First-principles data

crystal  space group  system  expt.  method  result
RbCuSe  P63/mmc  -  -  r²SCAN  energy of formation -0.78 eV/atom
LiCd7PdRh15O32  Cm  gap: HSE06, wavelength: 589, thickness: 500  -  r2SCAN with independent particles and HSE06's gap, at long wavelengths  long-wave refractive index by independent particles 2.62; long-wave birefringence by independent particles 0.051
HfO2 containing an isolated tin atom at chemical potential Δμ(O) = −3 eV  -  -  -  HSE  depth of the first electron 0.812 eV; optical depth of the first electron 2.05 eV; binding energy 0.000 eV
K3Nb3O6(BO3)2  P31m  -  -  HSE  calculated band gap 3.92 eV
barytocalcite BaCa(CO3)2  -  -  density = 3.66 g/cm³ (barytocalcite)  r²SCAN  density 3.70 g/cm³; energy above competing phases -3 meV/atom; cohesive energy 6.08 eV/atom
YAuGe  P63mc  -  -  GGA-PBE  net moment 0.00 μB/atom
K2MoO4  C2/m  -  volume = 18.21 Å³/atom (diffraction)  r²SCAN  volume 18.1 Å³/atom
HfO2 (2 nm)/SiO2 (1.6 nm) stack with isolated Zr impurities in the top HfO2 layer and a dipole shift of +0.3 V  -  -  -  HSE06 trap levels in a Markov noise model with charge-sheet steps  log10 of the telegraph noise in µV 1.90
K3Zn2F7  I4/mmm  -  -  r²SCAN  calculated band gap 4.92 eV
ZrNCl  P4/nmm  -  -  r2SCAN+D4  energy of formation -2.01 eV/atom
VFeAs2  P21/m  -  -  r²SCAN  energy of formation -0.35 eV/atom
Na2Sc3Au4  I4/mmm  -  -  r2SCAN+rVV10  density 8.41 g/cm³; cohesive energy 3.98 eV/atom; states at Fermi level 0.561 per eV per atom